DFT (PBEsol) run on hafnium zirconium nitride HfZr5N6 (P2/m) finished: unit cell dimension a = 5.567 Å, lattice parameter b = 3.211 Å, c-axis length = 7.873 Å
r2SCAN meta-GGA run on potassium platinum sulfide KPt2S3 (R-3m) finished: unit cell dimension a = 7.091 Å, c-axis length = 19.18 Å; vs measured: a = 7.01, c = 19.14 Å (rhombohedral R-3m, hexagonal axes, single crystal, X-ray diffraction)
DFT (PBEsol) run on thallium indium nitride TlIn3N4 (P3m1) finished: unit cell dimension a = 3.569 Å, c-axis length = 11.57 Å
PBE+D3(BJ) run on PAsO4 (Pnma) finished: unit cell dimension a = 8.343 Å, lattice parameter b = 5.068 Å, c-axis length = 7.250 Å, volumetric mass density = 3.681 g/cm³, average nearest-neighbor distance = 1.594 Å, average layer-to-layer distance = 4.171 Å; vs measured: a = 8.431, b = 5.023, c = 7.204 Å (diffraction, on the paper's own axes)
DFT (PBE) run on Sn3SiGeC3 (R3m) finished: unit cell dimension a = 7.269 Å, c-axis length = 9.170 Å, volumetric mass density = 5.852 g/cm³, average nearest-neighbor distance = 2.112 Å, shortest interatomic contact = 1.967 Å
DFT (PBE) run on ordered PbZr0.5Ti0.5O3 (P4mm), phosphorus incorporated on the oxygen sublattice (next to 1 Zr), 8.33% P-doped finished: unit cell dimension a = 5.636 Å, c-axis length = 4.946 Å, d_avg (doped site to nearest atom) = 2.594 Å, per-atom volume change ΔV/V0 = 10.16 %
DFT (PBE) run on Ta4InTe4Se4 (F-43m) finished: unit cell dimension a = 11.18 Å, volumetric mass density = 7.922 g/cm³, average nearest-neighbor distance = 2.628 Å, shortest interatomic contact = 2.564 Å
DFT (PBEsol) run on barium hafnium tin oxide Ba3Hf2SnO9 (P4/mmm), yttrium incorporated on the barium sublattice (site 2 of 2), 1 in every 6 substituted finished: unit cell dimension a = 4.137 Å, c-axis length = 12.51 Å, average distance from the dopant site to its 12 nearest neighbors = 2.821 Å, per-atom volume change ΔV/V0 = 0.687 %
DFT (PBEsol) run on TaZrCN (P4/mmm), oxygen incorporated on the nitrogen sublattice, 1 in every 8 substituted finished: unit cell dimension a = 3.171 Å, c-axis length = 4.541 Å, average distance from the dopant site to its 6 nearest neighbors = 2.338 Å, per-atom volume change ΔV/V0 = 0.250 %
DFT (PBE) run on anatase TiO2 (I41/amd), N substituting for O, 1 in 20 finished: unit cell dimension a = 3.813 Å, c-axis length = 9.702 Å, average distance from the dopant site to its 3 nearest neighbors = 2.006 Å, per-atom volume change ΔV/V0 = 0.416 %
DFT (PBEsol) run on As2Te3 (arsenic telluride), selenium incorporated on the arsenic sublattice (6-fold site) in a sheet, 1 in every 12 substituted finished: unit cell dimension a = 4.046 Å, lattice parameter b = 9.993 Å, vertical height h between the lowest and highest atoms = 5.908 Å, average distance from the dopant site to its 6 nearest neighbors = 2.859 Å, change in the in-plane area per atom = 1.558 %
DFT (PBE) run on KNa2AuO2 (Pnnm) finished: unit cell dimension a = 5.550 Å, lattice parameter b = 10.33 Å, c-axis length = 3.958 Å, volumetric mass density = 4.595 g/cm³, average nearest-neighbor distance = 2.258 Å, shortest interatomic contact = 2.050 Å; vs measured: a = 5.472, b = 10.256, c = 4 Å (diffraction, on the paper's own axes)
DFT (PBEsol) run on wurtzite AlP (P63mc) finished: unit cell dimension a = 3.862 Å, c-axis length = 6.340 Å, volumetric mass density = 2.351 g/cm³, average nearest-neighbor distance = 2.367 Å, shortest interatomic contact = 2.367 Å; vs measured: AlP (zincblende, F-43m): density 2.42 g/cm³ (298 K)
DFT (PBEsol) run on scandium indium oxide ScInO3 (R3c) finished: unit cell dimension a = 5.400 Å, c-axis length = 14.41 Å, volumetric mass density = 5.689 g/cm³, average nearest-neighbor distance = 2.072 Å, shortest interatomic contact = 2.059 Å
DFT (PBE) run on BaMgF2Cl2 (Cm) finished: unit cell dimension a = 18.82 Å, lattice parameter b = 4.098 Å, c-axis length = 6.943 Å
DFT (PBE) run on GeSi2N4 (I-42d), indium incorporated on the silicon sublattice, 12.5% In-doped finished: unit cell dimension a = 6.702 Å, c-axis length = 6.760 Å, average distance from the dopant site to its 4 nearest neighbors = 2.088 Å, per-atom volume change ΔV/V0 = 4.842 %